crystal & space group & system & functional & remark & volume [Å³ per atom] & observed \\
\hline
Mg1 O4 Zn3 & P3m1 & (0001) biaxial strain, ε = -2% & LDA & - & 11 & - \\
Ag2 Te1 & I4/mmm & - & PBEsol & - & 24 & Ag2 Te1 (P21/c): volume = 22.56 Å³/atom (297 K, diffraction) \\
Bi1 Hf2 K1 O6 & Pmm2 & - & SCAN & - & 14 & - \\
Nb1 O8 Ta2 Ti1 & Immm & at 2 GPa & MACE-MPA-0 (machine-learned potential) & - & 12 & - \\
Pt1 Ru1 S4 & Cmmm & - & PBEsol & - & 18 & - \\
Ca2 La1 Li1 O12 Ti4 & I4/mmm & at 8 GPa & LDA & - & 11 & - \\
Al3 Ga3 Zr2 & P$\bar{4}$m2 & - & LDA & - & 16 & - \\
rutile TiO$_2$ & - & (100) biaxial strain, ε = -3% & r2SCAN & - & 10 & unstrained TiO2 (P42/mnm): volume = 10.41 Å³/atom (diffraction) \\
rock-salt InAs & Fm-3m & - & PW91 & - & 24 & InAs (F-43m): volume = 27.79 Å³/atom (diffraction) \\
Sb4 Sr1 Ti1 Zn4 & P2/m & - & PBEsol & - & 22 & - \\
tetragonal Fe$_2$As & P4/nmm & (001) biaxial strain, ε = +0.75% & PBE & - & 13 & unstrained Fe2As (P4/nmm): volume = 13.10 Å³/atom (diffraction) \\
Al1 C2 Nb3 & P6$_3$/mmc & - & PBEsol & - & 13 & - \\
GeSi5N8 & Pm & -1.6% biaxial strain in the (001) plane & GFN1-xTB (tight binding) & - & 11 & - \\
Co1 Cu1 Fe2 & P2/m & - & PET-OMat-S (machine-learned potential) & - & 11 & - \\
InGaSc2N4 & R3m & - & PBE & - & 14 & - \\
In1 Nb1 O2 & R$\bar{3}$m & - & PBEsol & - & 14 & - \\
Mo2TiSe6 & P-3m1 & - & rev-vdW-DF2 & - & 21 & - \\
geikielite (MgTiO3) & R-3 & - & PBE & - & 11 & volume = 10.26 Å³/atom (diffraction) \\
Ni3 Pd1 Si2 Sn2 & Pm & (001) biaxial strain, ε = -1.5% & PET-OMAD-S (machine-learned potential) & - & 15 & - \\
MgZn3S4 & Pm & Pm order with 33% unlike pairs & PBEsol & - & 20 & - \\
δ′-Ti$_2$N & I4$_1$/amd & (001) biaxial strain, ε = +3% & LDA & - & 13 & unstrained Ti2N (I41/amd): volume = 12.58 Å³/atom (diffraction) \\
Mn1 Nb1 Zr1 & Imma & uniaxial strain ε = +0.8% along [001] & SevenNet-0 (machine-learned potential) & doubtful: it relaxed to a cell whose proportions differ from the given one's by over 8% & 17 & - \\
calcite LuBO$_3$ & R$\bar{3}$c & - & PET-OMat-S (machine-learned potential) & - & 11 & volume = 11.31 Å³/atom (diffraction) \\
Ge4 Pb1 Si3 & Amm2 & - & SevenNet-0 (machine-learned potential) & - & 25 & - \\